Calculations on Al3GaSb2As2 in Fmm2 with r2SCAN+rVV10 yield a hole mass (harmonic mean over directions) of 0.170 m_e.

With SevenNet-0 (machine-learned potential), we obtain for inverse perovskite Rb3AuO a volume of 35.2 Å³ per atom. In the lab, Rb3AuO (Pm-3m) shows a volume of 33.29 Å³/atom (diffraction).

With GGA-PBE, we obtain for 3C-Ag a density of states within about 0.2 eV of the Fermi level of 0.262 states/eV per atom and a mean Fermi velocity of 14.25 10⁵ m/s.

With DFT-LDA, we obtain for a 2D form of TeMoO6 (remark: doubtful) a work function of 8.24 eV.

Calculations on AgCuPdSn intermetallic in F-43m (cell parameters taken from AgCuNiSn) with GGA-PBE yield a calculated band gap of 0.00 eV.

Calculations on Cs2MoNaF6 (cesium molybdenum sodium fluoride) in Fm-3m with r²SCAN (remark: doubtful) yield a mean electron mass of 6.40 electron masses.

Calculations on h-BN in P63/mmc with DFT-LDA yield a volume of 8.8 Å³ per atom. Measurements on BN (P63/mmc) find a volume of 9.04 Å³/atom (diffraction).

Calculations on Al2Co intermetallic in P-3m1 with GGA-PBEsol yield a lowest optical phonon at the zone centre (negative if imaginary) of 66.30 cm⁻¹.

With DFT-LDA, we obtain for ordered In0.5Sc0.5N in R3m a hole mass (harmonic mean over directions) of 0.920 m_e.

With r²SCAN, we obtain for PbGe4S5 in I4/mmm a volume of 22.1 Å³ per atom.

With GGA-PBEsol, we obtain for ZrS2 (zirconium sulfide) in P21/c a volume of 19.9 Å³ per atom.

Calculations on YGaO3 (yttrium gallium oxide) in R-3c with GGA-PBE yield a mean electron mass of 0.49 electron masses.

With GGA-PBEsol, we obtain for Al2NP in P3m1 (+2% biaxial (0001) strain at constant perpendicular cell length) a mean distance to the nearest neighbour of 2.044 Å, a shortest distance from P to its first shell of neighbours of 2.271 Å and a longest distance from P to its first shell of neighbours of 2.380 Å.

Calculations on MnZnS2 (manganese zinc sulfide) in Cm with GGA-PBEsol (remark: doubtful) yield a mean electron mass of 1.18 electron masses.

With GGA-PBE, we obtain for LaLuO3 (lanthanum lutetium oxide) in P3m1 (uniaxial [0001] strain of -1.6%) a static permittivity of 23.0. As measured, unstrained LaLuO3 (perovskite, Pnma) has a static permittivity of 22 (single crystal).

Calculations on ordered Hg0.25Zn0.75S in P3m1 with GGA-PBE (remark: doubtful) yield a static permittivity of 11.8.